{"formula": "rhombohedral Bi2Se3", "xc": "LDA", "volume [Å³ per atom]": 27.9, "measured": "volume 28.38 Å³/atom (diffraction)"}
{"formula": "Hf2ZrCN2", "sg": "P-3m1, no. 164", "xc": "PET-OMat-S (machine-learned potential)", "volume [Å³ per atom]": 12.1}
{"formula": "HfSiO4", "sg": "C2, no. 5", "xc": "PET-OMat-S (machine-learned potential)", "volume [Å³ per atom]": 19.7, "measured": "HfSiO4 (I41/amd): volume 10.73 Å³/atom (diffraction)"}
{"formula": "FeCoSeTe", "sg": "Pmm2", "xc": "rev-vdW-DF2", "volume [Å³ per atom]": 19.6}